GaAlAsSb (space group R3m) (+1.6% biaxial strain in the (0001) plane) was studied in r²SCAN+rVV10 (remark: without LO-TO splitting), where its highest phonon wavenumber at q = 0 (without LO–TO splitting) equals 324 cm^-1. bismuth vanadium tetraoxide (space group Cmmm) was studied in SevenNet-l3i5 (machine-learned potential) (remark: without LO-TO splitting), where its highest phonon wavenumber at q = 0 (without LO–TO splitting) equals 541 cm^-1. In experiments on BiVO4 (monoclinic scheelite (clinobisvanite), C2/c), the highest zone-centre phonon is 826 cm⁻¹ (powder, Raman spectroscopy). Within DFT-PBE, fluorite-type LaH2 (space group Fm-3m) (-0.75% uniaxial strain along [001]) (remark: without LO-TO splitting) is found to have a highest phonon wavenumber at q = 0 (without LO–TO splitting) of 944 cm^-1. Bi₅SbSe₄Te₅ (space group Cm) ((001)-plane biaxial strain: -1.2%) was studied in SevenNet-l3i5+D3(BJ) (machine-learned potential), where its energy relative to the unstrained structure equals 1.468 meV per atom and its mean in-plane normal stress in the tension-positive convention equals -0.640 GPa. Within PBE0@PBE, dilithium metasilicate (space group Cmc2₁) ((001)-plane biaxial strain: -2.4%) is found to have a computed band gap of 8.16 eV. Within DFT-PBEsol, the palladium zinc phosphide PdZnP₄ (space group Pc) (uniaxial [001] strain of -3%) is found to have a computed band gap of 0.24 eV. Mo (space group Im-3m) was studied in DFT (LDA), where its average volume per atom equals 15.1 A^3/atom. Experiment gives Mo (Im-3m) a volume of 15.58 Å³/atom (diffraction). Within DFT-PBEsol, rock-salt LiCl (space group Fm-3m) (+3% biaxial strain in the (110) plane) is found to have an effective mass of electrons of 0.46 m_e. Within DFT-PBEsol, the magnesium cadmium zinc oxide MgCd₃Zn₄O₈ (space group Pm) (uniaxial [001] strain of +0.75%) is found to have an energy relative to the unstrained structure of 0.248 meV per atom and an axial stress under uniaxial loading (tensile positive) of 0.871 GPa. Within DFT-r2SCAN, intermetallic TiCoNiGa (space group P4mm) is found to have a magnetic moment of 0.33 Bohr magnetons per atom. the strontium zirconium niobium oxide Sr₂ZrNbO₆ (space group I4/m) (+2.4% (100) biaxial strain, out-of-plane dimension fixed) was studied in DFT-PBE, where its density of states N(E) averaged over approximately EF ± 0.2 eV equals 0.261 states/eV per atom, its energy relative to the unstrained structure equals 17.05 meV per atom and its mean in-plane normal stress in the tension-positive convention equals 7.948 GPa. the scandium aluminum nitride Sc₃AlN₄ (space group Pm) (-3% (010) biaxial strain, out-of-plane dimension fixed) was studied in DFT-HSE06, where its computed minimum direct band gap equals 2.658 eV.